DFT results

L10 CuAu (P4/mmm), uniaxial [100] strain of +2%, laterally clamped / DFT-HSE06 (remark: without LO-TO splitting) / maximum zone-center phonon frequency (no LO-TO splitting): 174 cm^-1
SrAlZn2Ga (Imm2) / PET-OMAD-S (machine-learned potential) (remark: without LO-TO splitting) / maximum zone-center phonon frequency (no LO-TO splitting): 245 cm^-1
Nb5Zr (C2/m) / PET-MAD-S 1.6 (machine-learned potential) (remark: without LO-TO splitting) / maximum zone-center phonon frequency (no LO-TO splitting): 196 cm^-1
CuCdMg2S4 (R3m) / PET-MAD-S 1.6 (machine-learned potential) (remark: without LO-TO splitting) / maximum zone-center phonon frequency (no LO-TO splitting): 357 cm^-1
6H-CdI2 (P3m1) / r2SCAN+rVV10 (remark: without LO-TO splitting) / maximum zone-center phonon frequency (no LO-TO splitting): 150 cm^-1
GaInSc5N7 (R3m) / DFT-PBEsol (remark: without LO-TO splitting) / maximum zone-center phonon frequency (no LO-TO splitting): 648 cm^-1
Au3Pt (C2/m), biaxially strained by -2.4% in the (001) plane / DFT-PBEsol (remark: without LO-TO splitting) / maximum zone-center phonon frequency (no LO-TO splitting): 180 cm^-1
EuCo2P2 (I4/mmm) / DFT-r2SCAN (remark: doubtful: it relaxed to a cell whose proportions differ from the given one's by over 8%; without LO-TO splitting) / maximum zone-center phonon frequency (no LO-TO splitting): 380 cm^-1
Ba3NF3 (Pm-3m) / DFT-r2SCAN (remark: without LO-TO splitting) / maximum zone-center phonon frequency (no LO-TO splitting): 180 cm^-1
Al2Co2LaB (P4/mmm) / PET-OMat-S (machine-learned potential) (remark: without LO-TO splitting) / maximum zone-center phonon frequency (no LO-TO splitting): 526 cm^-1
InZrSc2 (P4/mmm), biaxially strained by -1% in the (001) plane / PET-OMAD-S (machine-learned potential) (remark: doubtful: it relaxed to a cell whose proportions differ from the given one's by over 8%; without LO-TO splitting) / maximum zone-center phonon frequency (no LO-TO splitting): 181 cm^-1
Ga2B3P5 (Imm2) / DFT-r2SCAN (remark: without LO-TO splitting) / maximum zone-center phonon frequency (no LO-TO splitting): 736 cm^-1
thortveitite-type Sc2Si2O7, biaxially strained by -3% in the (100) plane / DFT-r2SCAN (remark: without LO-TO splitting) / maximum zone-center phonon frequency (no LO-TO splitting): 1155 cm^-1
LaFBr2 (P63/mmc) / HSE06+D3 (remark: without LO-TO splitting) / maximum zone-center phonon frequency (no LO-TO splitting): 303 cm^-1
AlVO4 (F-43m) / LDA+U (remark: without LO-TO splitting) / maximum zone-center phonon frequency (no LO-TO splitting): 1059 cm^-1
8H-SiC (P63mc), biaxially strained by +1% in the (0001) plane / DFT-PBEsol (remark: without LO-TO splitting) / maximum zone-center phonon frequency (no LO-TO splitting): 931 cm^-1; vs lab value: unstrained SiC (3-layer polytype, F-43m): highest zone-centre phonon 795 cm⁻¹ (Raman)